First-principles data

GGA-PBE predicts that tetragonal Li$_3$SbTe$_4$ (I$\bar{4}$2m) has a mean atomic volume of 32.8 A^3/atom. SevenNet-0 (machine-learned potential) gives B2 CuPd (-2% (001) biaxial strain) a mean atomic volume of 13.8 A^3/atom. Measurements on unstrained CuPd (Pm-3m) find a volume of 13.34 Å³/atom (diffraction). PBE+D3(BJ) gives CuI (P4/nmm) a mean atomic volume of 25.4 A^3/atom. In the lab, CuI (F-43m) shows a volume of 29.08 Å³/atom (diffraction). GFN1-xTB (tight binding) gives IrPdNi6Si8 (No. 6) (remark: doubtful: it relaxed to a cell whose proportions differ from the given one's by over 8%) a mean atomic volume of 14.3 A^3/atom.